Computed values

[PBEsol] CNNi3 [Cmcm, no. 63]: reflectance at 589 nm = 60.89 %, refractive index at 589 nm = 3.184, extinction coefficient at 589 nm = 3.881, refractive index at 193 nm = 1.678, extinction coefficient at 193 nm = 1.654
[SOGGA] MoN4Nb3 [Amm2, no. 38], C-on-N substitution (next to 1 Mo and 5 Nb), 12.5% C-doped: density of states within about 0.4 eV of the Fermi level = 0.156 states/eV per atom
[PET-OMat-S+D3(BJ) (machine-learned potential)] As2In3P [Cmc2_1, no. 36]: formation energy = -0.17 eV/atom
[r²SCAN] NbO2 [Pnma]: volume = 12.6 Å³/atom; vs experimental value: NbO2 (I41/a): volume 11.69 Å³/atom (diffraction)
[HSE06] Au4Ti3Zr [P4mm, no. 99], neutral interstitial O atom, 32-atom supercell: density of states within about 0.4 eV of the Fermi level = 0.394 states/eV per atom
[N12-SX] MoTe2, sheet: electron affinity = 3.52 eV
[WC] Al2As2In3P3 [Imm2, no. 44], neutral In-on-As antisite defect (next to 4 In), pure-element reservoirs, 30-atom supercell (remark: doubtful: it includes the strain energy of another functional's geometry): formation energy = 2.24 eV
[r²SCAN] cubic perovskite BaO3Zr, Gd-on-Ba substitution, 25% Gd-doped (remark: doubtful): net spin moment of the cell = 6.692 μB, largest spin moment on one atom = 6.831 μB
[SevenNet-0 (machine-learned potential)] Ag2HgOSe2SiTe [Cm, no. 8]: shear modulus (Hill average) = 8.80 GPa, Young's modulus (Hill average) = 23.84 GPa, highest zone-centre vibration of the computed cell = 872.5 cm⁻¹, energy of mixing from Ag2HgSiOTe3 and Ag2HgSiOSe3 in the Cm structure = 7.703 meV/atom, Poisson's ratio (Hill average) = 0.354, longitudinal speed of sound in a polycrystal = 2.547 km/s
[PBEsol] K2Pd3Se4 [Fddd], neutral He interstitial, 36-atom cell, from the pure elements: formation energy = 0.44 eV
[PBEsol] Pb5STeSe3 [Imm2] (remark: doubtful: the gap is so narrow that the bands may be crossed or inverted): calculated band gap = 0.13 eV
[HSE06] Ti2Mo [I4/mmm], Hf substituting for Ti, 1 in 18: density of states within about 0.4 eV of the Fermi level = 0.878 states/eV per atom